DFT results

Within r²SCAN+rVV10, InAlN2 (space group I-42d) is found to have a magnetic moment of 0.00 μ_B/atom.

hexagonal triiron nitride (space group P6_322, hexagonal) was studied in r²SCAN, where its heat of formation equals 0.01 eV/atom.

Within G₀W₀@r²SCAN, before the exciton, orthorhombic KLi2P (space group Pmmn, orthorhombic) is found to have a one-shot GW bandgap before subtracting the exciton binding energy of 2.21 eV.

Within r²SCAN, ScZnAl (space group P4122) is found to have a density ρ of 4.42 g cm⁻³, an atomisation energy per atom of 3.50 eV/atom and a density of states at the Fermi energy of 0.80 per eV per atom.

NaLiO (space group R-3) was studied in r²SCAN, where its magnetic moment equals 0.00 μ_B/atom.

rhombohedral HfMn3Rh3Pd (space group R-3m, rhombohedral) was studied in r²SCAN, where its maximum magnetic moment on an individual atom equals 4.06 μ_B, its volume magnetization μ_0M equals 1.35 T, its modulus of the electron spin polarization P(E_F) equals 19 % and its min(E_non-FM) − E_FM equals 22 meV per magnetic atom.

Li4CoTiO6 (space group C2) was studied in r²SCAN+U, where its magnetic moment equals 0.00 μ_B/atom.

Within r²SCAN, tetragonal Li2WSe4 (space group I-42m, tetragonal) is found to have a magnetic moment of 0.00 μ_B/atom.

CoFeO(PO4) (space group C2/c) (transition: Néel) was studied in r²SCAN+U fit to orders, where its molecular-field Néel point (fit to ordered spin states) equals 406 K, its θ_CW (fit to energies of magnetic configurations) equals -275 K, its spin-wave bandwidth from exchange constants fitted to magnetic orderings equals 58 meV and its magnon velocity v_m by energy-mapping analysis equals 16.3 km s⁻¹.

Within r²SCAN, orthorhombic Y2FeN3 (space group Immm, orthorhombic) is found to have a volume per atom of 12.6 Å³ per atom.

monoclinic LiBC2O6 (space group C2, monoclinic) was studied in r²SCAN+D4, where its theoretical lowest direct bandgap equals 6.20 eV.

Within GGA-PBE, hexagonal FeTa3S6 (space group P6_322, hexagonal) is found to have a volume per atom of 16.7 Å³ per atom.

Within GGA-PBE, cubic BaNdV2O6 (space group Fm-3m, cubic) (NM calculation) is found to have a density ρ of 6.69 g cm⁻³ and a density of states at the Fermi energy of 0.45 per eV per atom.

Within GGA-PBE, NiFeN (space group P4/mmm) is found to have a volume per atom of 9.6 Å³ per atom.

Ba2OICl (space group C2/m) was studied in r²SCAN+rVV10, where its heat of formation equals -2.74 eV/atom.

Within r²SCAN, triclinic NiCr2S2Cl4 (space group P-1, triclinic) is found to have an energy separation between spin-up and spin-down conduction band minima of 0.94 eV.

Within HSE06, rhombohedral Tl2MnS6 (space group R-3, rhombohedral) is found to have an E_g^HSE06 of 1.17 eV.

tetragonal Cs2AgCuTe4 (space group I-4m2, tetragonal) was studied in r²SCAN, where its volume per atom equals 35.2 Å³ per atom.

Within r²SCAN, orthorhombic Sc(CN2)Br (space group Pmma, orthorhombic) is found to have a heat of formation of -1.09 eV/atom.

Within r²SCAN+rVV10, Rb2Lu2TeS3 (space group R3m) is found to have a heat of formation of -1.96 eV/atom.

orthorhombic TiCuBe (space group Imma, orthorhombic) was studied in r²SCAN, where its K_0 equals 140 GPa.

hexagonal BaPd3Al2 (space group P6/mmm, hexagonal) was studied in r²SCAN, where its density ρ equals 7.32 g cm⁻³, its energy relative to competing phases equals 14 meV per atom, its atomisation energy per atom equals 4.39 eV/atom and its density of states at the Fermi energy equals 0.26 per eV per atom.

Within r²SCAN, tetragonal SrB2C2 (space group I4/mcm, tetragonal) is found to have a density ρ of 3.72 g cm⁻³, an energy relative to competing phases of 6 meV per atom and an atomisation energy per atom of 6.25 eV/atom.

tetragonal Rb2NiF5 (space group P4/mmm, tetragonal) was studied in r²SCAN+U, where its maximum magnetic moment on an individual atom equals 0.91 μ_B, its volume magnetization μ_0M equals 0.00 T and its min(E_non-FM) − E_FM equals -73 meV per magnetic atom.

cinnabar mercury telluride was studied in rVV10, where its volume per atom equals 32.8 Å³ per atom. As measured, HgTe (F-43m) has a volume of 33.50 Å³/atom (diffraction).

Within r²SCAN+U, LiCrF3 (space group Cc) is found to have a volume per atom of 11.3 Å³ per atom.

Within r²SCAN+U, orthorhombic LiNiFeO3 (space group Imm2, orthorhombic) is found to have a theoretical energy band gap of 2.06 eV.

Within r²SCAN+rVV10, Li2RuH8 (space group Cm) is found to have a density ρ of 2.34 g cm⁻³ and an atomisation energy per atom of 2.83 eV/atom.

Within r²SCAN, tetragonal K3NiO2 (space group P4/mmm, tetragonal) is found to have a magnetic moment of 0.00 μ_B/atom.

Within r²SCAN, Mn2Ir4ZnGa (space group P4/mmm) is found to have a magnetic moment of 0.00 μ_B/atom.

Within r²SCAN, rhombohedral Ba2FeTiO6 (space group R-3m, rhombohedral) is found to have a density ρ of 5.90 g cm⁻³, an energy relative to competing phases of 0 meV per atom and an atomisation energy per atom of 5.88 eV/atom.

KLi2TaO4 (space group Ama2) was studied in r²SCAN, where its electronic part of the relative permittivity at the r²SCAN level equals 2.76.